When TiMo5 (P-3m1) is calculated with r2SCAN meta-GGA, the room-temperature resistivity is 6.2 uOhm cm.
When rhombohedral NiAuAg2 (R3m) is calculated with DFT-LDA, the computed energy gap is 0.00 eV.
When tetragonal Pt4ZnGe2 (P4/mmm) is calculated with HSE06 hybrid DFT, the computed energy gap is 0.00 eV.
We ran r2SCAN meta-GGA on tetragonal ordered MgSe0.5Te0.5 (I-42d) (under biaxial strain of +2.4% in the (001) plane, other dimensions fixed) and found that its static relative permittivity is 7.5.
We ran HSE06 hybrid DFT on tetragonal Gd3ZrO (P-4m2) and found that its DOS within ~0.4 eV of EF is 0.674 states/eV per atom, its GH is 35.08 GPa, its E_Hill is 89.09 GPa, its elastic modulus C11 is 79.14 GPa, its elastic modulus C12 is 51.54 GPa and its elastic modulus C13 is 52.65 GPa.
We ran HSE06 hybrid DFT on tetragonal Co4Al3Ge (P4/mmm) and found that its total magnetic moment per atom is 0.32 μB per atom.
We ran DFT (PBEsol) on zinc-blende CdSe (F-43m) and found that its Tr(κL)/3 at 300 K is 8.981 W/(m·K) and its average lattice thermal conductivity of the isotopically pure crystal at 300 K is 9.318 W/(m·K). In experiments on CdSe (hexagonal, P63mc), the thermal conductivity is 0.09 W/(cm K).
We ran r2SCAN+SOC on rhombohedral Sc4Ir3 (R-3m) and found that its DOS within ~0.2 eV of EF is 0.543 states/eV per atom.
When rhombohedral SrAlInSnO6 (R3) is calculated with HSE06 hybrid DFT, the computed energy gap is 4.47 eV.
We ran DD-RSH-CAM on o-HfO2 (Pca21) (-2% uniaxial strain parallel to [010]) and found that its computed minimum vertical band gap is 7.215 eV. In experiments on unstrained HfO2 (monoclinic, P21/c), the smallest direct gap is 5.61 eV (powder, 300 K, diffuse reflectance).
We ran DFT (PBEsol) on orthorhombic Ta3VNb2Ru2 (Fmmm) and found that its cell volume per atom is 15.8 Å³/atom.
We ran PET-MAD-S 1.6 (machine-learned potential) on rhombohedral GaAlB2N4 (R3m) (remark: without LO-TO splitting) and found that its highest Γ-point phonon frequency is 1204 1/cm.
We ran r2SCAN0 on Cu2ZnSnSe2S2 (Pmn21) and found that its cell volume per atom is 21.4 Å³/atom.
When tetragonal IrSn2 (I4/mcm) is calculated with PET-OMat-S (machine-learned potential), the cell volume per atom is 20.5 Å³/atom. Experimentally, IrSn2 (Fm-3m) has a volume of 21.22 Å³/atom (diffraction).
We ran PBEsol0 on rhombohedral Pb2Sn2SeTe3 (R3m) ((0001) in-plane biaxial strain of -0.5%) and found that its cell volume per atom is 30.8 Å³/atom.
We ran HSE06 hybrid DFT on monoclinic SnSiC (Cm) and found that its computed energy gap is 0.00 eV.